Computed values

C6Sc4SiTa4 (P2/m), He interstitial defect by r²SCAN -> change of the cell's net moment with one He atom added 0.00 μB
w-BN (P63mc), (10-10) surface by r²SCAN -> surface energy 2.16 J/m²
GeSe2Sn(0 0 1) surface (Pmc2_1) by r²SCAN+rVV10 -> surface energy 0.29 J/m²
MnRu3Ga4 (R-3m), neutral Mn vacancy by r²SCAN -> change of the net moment by a vacancy -3.68 μB
half-Heusler NiSnTi(1 0 0) surface by RPBE -> adsorption energy of H by RPBE -0.61 eV
SrCa2SbI3 (P4/mmm), Te on I's site by a hydrogen-like model (on r²SCAN's band mass) (remark: a hydrogen-like estimate) -> defect's acceptor level, above the valence-band top 0.04 eV, defect's deepest level, from the nearer band edge 0.04 eV
BaCu2GeS4 (P3_121) by r²SCAN -> computed band gap 1.46 eV [expt.: band gap 2.49 eV (UV-vis diffuse reflectance)]
Li4Co2Si3 (P-62m) by r²SCAN+rVV10 -> net magnetic moment 0.00 μB per atom
CsSbSe2 (C2/c) by r²SCAN -> volume 40.6 Å³ per atom [expt.: CsSbSe2 (P21/c): volume 35.65 Å³/atom (diffraction)]
HfO4Sn (Cmmm) by HSE -> net magnetic moment 0.00 μB per atom
LiMo8Ni7O32 (P2) by r²SCAN -> formation energy -1.85 eV per atom
Ag15Cd8GaGe8S32 (P1) by r²SCANh -> computed band gap 1.47 eV
Na3Fe3Te2O12 (Ia-3d) by r²SCAN+U -> bulk modulus 100 GPa
As2Ni2Sm (P4/nmm) by r²SCAN (remark: 4f moments left out) -> net magnetic moment 0.00 μB per atom
La2Ni2S (R-3m) by GGA-PBEsol -> formation energy -1.02 eV per atom
LaCd12Zn3NTe15 (R3m) by HSEsol -> net magnetic moment 0.00 μB per atom